[PET-MAD-S 1.6 (machine-learned potential)] Mg2Cu6B [Fm-3m]: elastic stiffness constant C11 = 150.9 GPa, elastic stiffness constant C12 = 94.89 GPa, elastic stiffness constant C44 = -3.49 GPa
[r2SCAN meta-GGA] NbHfB2 [Amm2]: average DOS within approximately ±0.2 eV of the Fermi level = 0.328 states/eV per atom, avg. Fermi velocity v_F = 5.412 10⁵ m/s, Drude plasma energy ħω_p averaged over directions = 4.864 eV, (ρλ)_avg over directions = 12.44 10⁻¹⁶ Ω m²
[DFT-LDA] V2SSeTe2 [P3m1] (remark: doubtful): E_f = -0.61 eV atom⁻¹
[r2SCAN meta-GGA] V2GeSi3 [Amm2], constrained to the W2GeSi3 lattice: calculated electronic band gap = 0.00 eV
[r2SCAN meta-GGA] MgPb2Sn2S5 [R3m] (remark: without LO-TO splitting): maximum zone-center phonon frequency (no LO-TO splitting) = 281 cm⁻¹
[PET-OMat-S (machine-learned potential)] HfAu6Ga [P4/mmm] (remark: doubtful: it relaxed to a cell whose proportions differ from the given one's by over 8%): E_f = -0.20 eV atom⁻¹
[DFT (PBEsol)] Ga5P2AsSb2 [R3m]: E_f = -0.21 eV atom⁻¹
[WC] GaAl2P2N [Imm2]: m_h* (harmonic average over directions) = 0.315 mₑ
[r2SCAN meta-GGA] YLu3S8 [P1], constrained to the YSc3S8 lattice (remark: without LO-TO splitting): maximum zone-center phonon frequency (no LO-TO splitting) = 554 cm⁻¹
[PET-OMat-S (machine-learned potential)] rock-salt ZrS [Fm-3m]: average volume per atom = 17.9 Å³ per atom [lab value: ZrS (P4/nmm): volume = 19.88 Å³/atom (diffraction)]
[r2SCAN meta-GGA] MoCoP [P-62m] (remark: doubtful): electrical resistivity at 300 K = 72.2 μΩ cm
[EAM (force field)] TaNi5 [P-62m], -1.5% uniaxial strain along [0001]: lowest Γ-point phonon frequency excluding acoustic modes (imaginary reported as negative) = 137.4 cm⁻¹